Compound	Symmetry	Case	Theory	Formation energy per atom [eV atom⁻¹]	lab value
HfN4Zr4	C2/m, no. 12	-	r2SCAN	-1.8	-
Ga2MgRu	Cmcm, no. 63	-	r2SCAN	-0.3	-
Sc3Hf4N8	C2/m	-	r2SCAN	-2.0	-
LiRh3Zn4	I4/mmm, no. 139	-	r2SCAN	-0.5	-
yttrium barium copper oxide	Pmmm, no. 47	-	r2SCAN+rVV10	-2.1	formation enthalpy -2660 kJ/mol (solution calorimetry)
indium nitride	-	no spin	r2SCAN+rVV10	-0.2	InN (wurtzite, P63mc): formation enthalpy -19.3 kJ/mol, or -0.1 eV/atom
TlPd3O4	Fm-3m	-	r2SCAN	-0.7	-
LaMg2	P-62m, no. 189	-	r2SCAN+rVV10	-0.1	-
Mg2HgCdTe4	I-42m	-	r2SCAN+rVV10	-0.7	-
Ce2MgSi2	P4/mbm	-	r2SCAN	-0.7	-
Hf3Cu4Si4	Immm	-	r2SCAN	-0.5	-
Ni5IrGa2	Pbam	-	r2SCAN	-0.2	-
Cu4MnTe4	I-42m, no. 121	-	r2SCAN+rVV10	-0.2	-
ClF2In	Imma, no. 74	-	r2SCAN+rVV10	-2.3	-
BaO6PbTi2	Amm2, no. 38	-	r2SCAN	-3.0	-
Y13Mg2	C2/m	-	r2SCAN	0.0	-
ullmannite-type BiIrSe	-	-	r2SCAN	-0.3	-
CuIrZr	Cmcm, no. 63	-	r2SCAN	-0.6	-
cadmium ferrite (CdFe2O4)	-	-	r2SCAN+U+rVV10	-1.6	formation enthalpy -1065 kJ/mol (298 K)
Ge26SiTe27	Fm-3m	no spin	HSEsol	0.0	-
cobalt diphosphide	P21/c, no. 14	-	r2SCAN	-0.5	-
La4OSn2	I4/mmm, no. 139	-	r2SCAN+rVV10	-1.5	-
Al3CNb5	P63/mcm, no. 193	-	r2SCAN	-0.4	-
Ga3Th2Zn	Fmmm, no. 69	-	r2SCAN	-0.7	-